DFT results

ordered CuGaSe<sub>0.5</sub>S<sub>1.5</sub> (C2); r2SCAN; lattice thermal conductivity along a at 300 K by the Boltzmann equation in r2SCAN: 9.45 W/(m K); lattice thermal conductivity along b at 300 K by the Boltzmann equation in r2SCAN: 8.20 W/(m K); lattice thermal conductivity along c at 300 K by the Boltzmann equation in r2SCAN: 9.66 W/(m K); free path beyond which half of the heat is carried at 300 K by the Boltzmann equation in r2SCAN: 193.7 nm; mean lattice thermal conductivity with one isotope of each element at 300 K by the Boltzmann equation in r2SCAN: 9.27 W/(m K); share of the heat-carrying phonons' scattering that is by four-phonon collisions at 300 K by the Boltzmann equation in r2SCAN: 12.8 %
α-GeSe; r2SCAN+rVV10; lattice thermal conductivity along a at 300 K by the Boltzmann equation in r2SCAN: 1.41 W/(m K); lattice thermal conductivity along b at 300 K by the Boltzmann equation in r2SCAN: 8.98 W/(m K); lattice thermal conductivity along c at 300 K by the Boltzmann equation in r2SCAN: 3.69 W/(m K); free path beyond which half of the heat is carried at 300 K by the Boltzmann equation in r2SCAN: 24.0 nm; mean lattice thermal conductivity with one isotope of each element at 300 K by the Boltzmann equation in r2SCAN: 4.93 W/(m K); share of the heat-carrying phonons' scattering that is by four-phonon collisions at 300 K by the Boltzmann equation in r2SCAN: 12.0 % [experiment: thermal conductivity 1.8 W/(m K) (polycrystal, 300 K)]